Simulation summary

Crystal; Symmetry; Functional; Remark; Atomic volume [Å³/atom]; experiment
V₆Nb; R-3; PBEsol; -; 13.6; -
ordered Ba₀.₂₅Sr₀.₇₅CaSn; Pm; PET-MAD-S 1.6 (machine-learned potential); -; 35.8; -
ZrNb5Ir2; P-4m2; r2SCAN; -; 17.4; -
Ti4FeCoIn2; P-1; PBEsol; -; 16.3; -
NiPt₂Ag₅; Cmmm; SevenNet-l3i5 (machine-learned potential); -; 16.5; -
Ag₅Cd; C2/m; MACE-MPA-0 (machine-learned potential); -; 18.5; -
MgOsO4; P2/c; r2SCAN; -; 10.9; -
TiRh₂Co; C2/m; r2SCAN; doubtful; 13.5; -
Cd₄FeOSe₄; I-4; r2SCAN; -; 24.6; -
Ba3V2O8; R-3m; r2SCAN; -; 15.9; volume 15.88 Å³/atom (diffraction)
MgCu₂SiSe₃Te; Cm; HSE06; -; 23.6; -
Ti₆Sn₂Pt; P-62m; HISS; -; 17.7; -
Cs₂BrClF₁₂; R-3; r2SCAN; -; 17.3; -
Cs₂Cd₂OSe₂; P-1; SevenNet-0 (machine-learned potential); -; 31.3; -
InAl2Ga3Te3Se3; Cm; r2SCAN+D3(BJ); -; 28.8; -
Ti2WNi; Cmmm; EAM (force field); -; 15.6; -